Computed values

At the PBEsol, with HSE06's band energies level, ordered ZnSe0.5S0.5 (P-4m2, #115) shows a τm (holes) of 26 fs, a μh along c (tetragonal, trigonal or hexagonal) of 48 cm²/(V s), a hole mobility along the highest-mobility axis (full matrix elements) of 68 cm²/(V s), a thermopower magnitude at a hole density of 10¹⁸ cm⁻³ from the same model of 440 uV/K, a hole DOS effective mass from the HSE06 band structure of 0.67 m_e and an electron mobility perpendicular to the c axis in a tetragonal, trigonal or hexagonal crystal of 520 cm²/(V s).
According to r2SCAN, ZnCr2O4 (Fd-3m) has an orientationally averaged coefficient of linear thermal expansion αL at 300 K from fully quasiharmonic r²SCAN calculations of 4.9 10⁻⁶/K, an absolute ratio of negative- to positive-Grüneisen mode contributions to thermal expansion at 300 K, calculated with r²SCAN of 3 % and a r2SCAN-calculated strength of the thermoelastic relaxation at 300 K of 4.22 parts per thousand. When ZnCr2O4 (Fd-3m) is measured, the linear thermal expansion coefficient is 7.67 10⁻⁶/K (normal spinel, 298 to 1240 K, high-temperature powder X-ray diffraction).
At the Meep, on r²SCAN with the gap of HSE06 level, Y6IrO12 (R-3) shows a polarization extinction ratio (PER) of the wire grid at 193 nm of 13.6 dB and a wire-grid transmission for the passed polarisation at 193 nm of 40 %.
At the r2SCAN level, SmCuSn (P6_3/mmc, #194) shows a spectral bandwidth of optical hyperbolicity of 0.11 eV, a chroma of 12, a lightness index L* of 71, an a* of 6, a b* of 11 and a minimum principal-axis plasma energy ħω_p,min of 1.98 eV.